## W3B2 (P4/mbm)
PET-MAD-S 1.6 (machine-learned potential) results
K0: 278 GPa

## Au3Ba4 (C2/m)
r²SCAN results
K0: 21 GPa

## BaSr5N3H3 (P31m)
HSE06 results
K0: 39 GPa

## Al3Ga4Ba (P4/mmm)
PBEsol+D3(BJ) results
K0: 65 GPa

## Co2Fe3CrY2C2 (Fmmm)
GGA-PBEsol results
K0: 171 GPa

## CuAg2Au5 (I4/mmm)
PET-OMAD-S (machine-learned potential) results
K0: 144 GPa

## NiRhRu4 (P3m1)
PET-OMat-S (machine-learned potential) results
K0: 268 GPa

## Lu3ScC2F4 (Cm)
r²SCAN results
K0: 121 GPa

## WZrN2 (P-6)
PET-MAD-S 1.6 (machine-learned potential) results
K0: 283 GPa

## Sc8PdCu2 (C2/m)
GGA-PBEsol results
K0: 77 GPa

## aluminium antimonide
HSE06 results
K0: 56 GPa
measured: bulk modulus 58.2 GPa

## Cd3Mg2Se2Te3 (I-4m2)
GGA-PBEsol results
K0: 43 GPa

## Al5In2GaSb4As4 (P1)
SevenNet-l3i5+D3(BJ) (machine-learned potential) results
K0: 56 GPa

## InAl3Ga4As4Sb4 (Cm)
PET-OMAD-S (machine-learned potential) results
K0: 49 GPa

## CdZnLi2As2 (P-4m2)
GGA-PBEsol results
K0: 56 GPa

## ordered Cd0.8Hg0.2Te (Cm)
PET-OMat-S (machine-learned potential) results
K0: 34 GPa